compound; space group; case; theory; remark; magnetization M [Bohr magnetons per atom]; experiment
Pt2NiCu; P-6m2, #187; -; LDA (VWN); -; 0.26; -
SrMn2O3; Cmmm, #65; -; revPBE; -; 1.15; -
TiYO3; P3m1, #156; -; AM05; -; 0.19; TiYO3 (orthorhombic GdFeO3-type perovskite, Pnma): saturation moment per atom 0.16 μB (single crystal, magnetometry)
manganese selenate; Cmcm, #63; FM ordering; PBE+U; -; 0.83; -
NiAs-type chromium monotelluride; -; +2.25% shear deformation between [11-20] and [0001]; LDA; -; 1.67; unstrained CrTe (P63/mmc): saturation moment per atom 1.25 μB (0 K)
Cu2V3TaO8; R-3m, #166; -; PBE+U; -; 0.43; -
Li2MnSiO4; Fmm2; -1% biaxial strain in the (100) plane; GGA-PBEsol; -; 0.00; -
Mo3VS4Se4; P3m1, #156; -; PBE+D3(BJ); -; 0.07; -
Cs2Co3N2S; P6/mmm, #191; -; LDA; -; 0.38; -
CoCu9Al2; P-3m1, #164; 2.5 GPa; LDA (VWN); -; 0.11; -
K2ReI6; Fm-3m; -; HSE06@PBE; not the ground state; 0.33; -
hcp nickel; -; opposite spins on successive (11-20) layers; GGA-PBE; -; 0.00; Ni (fcc, Fm-3m): saturation moment per atom 0.604 μB
CrNbN2; P4/mmm, #123; -; r²SCAN; -; 0.67; -
RhCoPt2; C2/m, #12; -; LDA; -; 0.64; -
cerium monoxide; R3m, #160; -; GGA-PBEsol; not the ground state; 0.03; -
SrLu2MnF10; I4/mmm; -; PBE+U; -; 0.36; -